With r2SCAN-L, we obtain for W₂N (ditungsten nitride) (space group P6₃/mmc) a volume of 12.3 Å³ per atom. With WC, we obtain for Hf2TiMnAl3 (space group P6mm) (+2% uniaxial strain along [11-20]) a net magnetic moment of 0.25 μB per atom. Calculations on ordered Cd₀.₆Mg₀.₄S (space group I4̄m2) with r2SCAN yield a formation energy of -1.16 eV per atom. With SevenNet-l3i5 (machine-learned potential), we obtain for SrB₂O₄ (strontium metaborate) (space group Cccm) a volume of 11.1 Å³ per atom. In the lab, SrB2O4 (Pbcn) shows a volume of 12.26 Å³/atom (293 K, diffraction). With PET-OMAD-S (machine-learned potential), we obtain for SnMgCa (space group P6₃mc) a formation energy of -0.57 eV per atom. Calculations on anatase-type zirconium dioxide (pressure: 8 GPa) with PET-OMat-S (machine-learned potential) yield a volume of 14.0 Å³ per atom. Experimentally, ZrO2 (P21/c) at ambient pressure has a volume of 11.74 Å³/atom (diffraction). Calculations on Ba₆Se₃TeS₂ (space group C2/m) (under biaxial strain of -3% in the (001) plane) with r2SCAN+D4 (remark: without LO-TO splitting) yield a highest zone-center phonon frequency of 195 cm⁻¹. Calculations on Al₃BAs₄ (space group Amm2) with LDA yield a calculated smallest direct gap of 0.485 eV.